BN (space group Fm-3m); rev-vdW-DF2; average volume per atom: 5 A^3/atom; vs measured: BN (F-43m): volume 5.91 Å³/atom (diffraction)
HfSiO4 (space group Fmmm), +1.2% biaxial strain in the (100) plane; MACE-MPA-0 (machine-learned potential); average volume per atom: 24 A^3/atom; vs measured: unstrained HfSiO4 (I41/amd): volume 10.73 Å³/atom (diffraction)
Ta<sub>3</sub>Nb<sub>4</sub>N<sub>7</sub> (space group I4mm); PET-OMat-S (machine-learned potential); polycrystalline shear modulus in the Voigt-Reuss-Hill approximation: 107.2 GPa; Hill-averaged Young's modulus: 287.0 GPa; energy relative to the I4/mmm ordering with 57% unlike pairs: 4.053 meV per atom
Mo; rSCAN; near-Fermi-level density of states (DOS, window half-width ≈ 0.2 eV): 0.552 states/eV per atom; ⟨v<sub>F</sub>⟩: 8.483 10⁵ m/s